We ran AM05 on rhombohedral lanthanum gallium oxide [R$\bar{3}$c] ((0001) plane strained biaxially by +3.6%) and found that its static k value is 43. When unstrained LaGaO3 (Pnma) is measured, the static permittivity is 25 (single crystal).
We ran r2SCAN+D3(BJ) on cuprous cyanide (CuCN) [P6mm] (remark: doubtful: it relaxed to a cell whose proportions differ from the given one's by over 8%) and found that its E$_{form}$ is 0.4 eV atom⁻¹. Experimentally, CuCN (phase not stated) has a formation enthalpy of 96.2 kJ/mol (298 K).
We ran r2SCAN+SOC on Au3 Bi1 Sb1 Sn1 [Cmcm] and found that its theoretical E$_{g}$ is 0.0 eV.
We ran r2SCAN on TiNbCoSi2 [I-4m2] and found that its net magnetic moment μ is 0.5 Bohr magnetons per atom.
When O8 P2 Sr1 Ti1 [P$\bar{3}$] is calculated with r2SCAN, the lowest zone-center optical phonon frequency (negative if imaginary) is 69.18 cm-1.
When Ni1 Pd8 Ru1 V2 [C2/m] (uniaxially strained by +0.8% along [010]) is calculated with PET-OMat-S (machine-learned potential), the E$_{strained}$ − E$_{unstrained}$ is 0.472 meV atom⁻¹ and the uniaxial tensile stress (negative in compression) is 1.319 GPa.
We ran HSE06 on Ag3 Pt1 [Pm$\bar{3}$m] (uniaxially strained by +2% along [001]) and found that its V/N is 17 Å³/atom.
We ran r2SCAN on In4AsSb3 [R3m] (on the lattice of In4PSb3) and found that its near-Fermi-level density of states (DOS, window half-width ≈ 0.2 eV) is 0.031 states/eV per atom.
When Fe2 La1 Si1 [R$\bar{3}$m] is calculated with PBEsol, the V/N is 18 Å³/atom.
We ran PBEsol on Cs2Au2Te5Se [C2] and found that its compression modulus is 17 GPa.
We ran HSE06 on Mn2Fe2HfZrSi4 [C222] and found that its V/N is 15 Å³/atom.
When B1 F2 [P2$_{1}$/c] (pressure: 1 GPa) is calculated with TASK, the theoretical minimum direct band gap is 6.651 eV.
When Br2 Cd3 Cl1 Sb1 [Pm] is calculated with PBEsol, the lowest zone-center optical phonon frequency (negative if imaginary) is 24.40 cm-1.
When Al1 Ga4 N5 [R3m] is calculated with PET-OMAD-S (machine-learned potential), the Voigt–Reuss–Hill shear modulus is 102.3 GPa, the E$_{Hill}$ is 258.8 GPa, the C11 is 347.2 GPa, the C12 is 114.4 GPa, the C13 is 87.09 GPa and the C33 is 376.1 GPa.
We ran TM on Co2 Mg1 Mn1 [P4/mmm] and found that its net magnetic moment μ is 0.9 Bohr magnetons per atom.
When Ta3Cr [P4/mmm] is calculated with PBEsol, the V/N is 16 Å³/atom.
When Cs1 Li1 Mn1 Te2 [I$\bar{4}$m2] ((001)-plane biaxial strain: +1.6%, cell clamped out of plane) is calculated with PBEsol (remark: not the ground state; without LO-TO splitting), the highest optical phonon frequency at Γ is 314 cm-1.
We ran rVV10 on ytterbium oxide chloride (YbOCl) [R$\bar{3}$m] (pressure: 4 GPa) and found that its lowest zone-center optical phonon frequency (negative if imaginary) is 76.45 cm-1.
When Cd2 Ga1 Li1 Te4 [I$\bar{4}$2m] (pressure: 6 GPa) is calculated with PET-OMat-S+D3(BJ) (machine-learned potential), the V/N is 28 Å³/atom.
When Ca2 Pd2 Si1 [Immm] is calculated with r2SCAN, the dimensionless electron–phonon coupling λ$_{el}$-ph is 0.393 and the conduction-electron mean free path at 300 K is 8.516 nm.
We ran PBEsol+SOC on A15 V$_{3}$Au ((001) plane strained biaxially by +2.4%) (remark: doubtful: the average over energy may be far from the value at the Fermi level itself, and can even change the other way) and found that its near-Fermi-level density of states (DOS, window half-width ≈ 0.2 eV) is 1.824 states/eV per atom.
We ran PBEsol on Al7 Ni1 [C2/m] and found that its near-Fermi-level density of states (DOS, window half-width ≈ 0.2 eV) is 0.379 states/eV per atom, its Voigt–Reuss–Hill shear modulus is 44.63 GPa, its E$_{Hill}$ is 116.8 GPa, its isotropic Poisson ratio (VRH) is 0.308, its isotropic aggregate V$_{P}$ is 6.851 km s⁻¹ and its transverse elastic wave velocity in the polycrystal is 3.605 km s⁻¹.
We ran ωB97X on chalcopyrite copper aluminium diselenide [I$\bar{4}$2d] and found that its theoretical E$_{g}$ is 6.8 eV. In the lab, it shows a band gap of 2.7 eV (chalcopyrite, 298 K).
We ran r2SCAN+D3(BJ)-ATM on CsHg2GaSe4 [I222] (remark: without LO-TO splitting) and found that its highest optical phonon frequency at Γ is 247 cm-1.